Simulation summary

Formula  Symmetry  Method  Result  experimental value
tetragonal Cu2Al  P4/nmm  PET-OMat-S (machine-learned potential)  formation energy from the elements -0.06 eV atom⁻¹  Cu2Al (phase not stated): formation enthalpy -16.5 kcal/mol (298 K)
wurtzite GaN  P63mc  BEEF-vdW  mean atomic volume 11.9 A^3/atom  volume 11.52 Å³/atom (diffraction)
tetragonal Ta2Ir  I4/mcm  r2SCAN  out-of-plane (c-axis) ρλ product 12.43 10⁻¹⁶ Ω m²  -
tetragonal BaRuNiGe2  I-4m2  r2SCAN  mean atomic volume 20.8 A^3/atom  -
orthorhombic TaNi2  Cmmm  r2SCAN  theoretical density 12.87 g/cc; average nearest-neighbor distance ⟨dNN⟩ 2.575 angstrom; mean bond length at the Ni site for 12-fold coordination 2.622 angstrom  -
BSi2Sb  I-42d  PET-OMAD-S (machine-learned potential)  elastic constant C44 74.93 GPa; Voigt-Reuss-Hill Poisson ratio ν_VRH 0.246; isotropic aggregate VP 6.283 km/s; vt (polycrystal) 3.647 km/s; θD from elastic constants 458.5 K  -
Ag3TiAl4  P4/mmm  TM  DOS within ~0.2 eV of EF 0.419 states/eV per atom  -
MgCdZnSe3  R3m  HISS  computed direct band gap 2.530 eV  -